How well do first-principles methods describe C18H18Br2N2O2 (P-1)?

Volume. Calculations give 10.14 Å³/atom with PET-MAD-S 1.6+D3(BJ) (machine-learned potential), 9.92 Å³/atom with r2SCAN+rVV10, 10.02 Å³/atom with r2SCAN+D3(BJ), 10.13 Å³/atom with r2SCAN+D3(BJ)-ATM, 10.01 Å³/atom with rVV10, 9.225 Å³/atom with LDA and 10.14 Å³/atom with HSE06+D3(BJ). Experiment gives 10.70 Å³/atom (296 K, diffraction).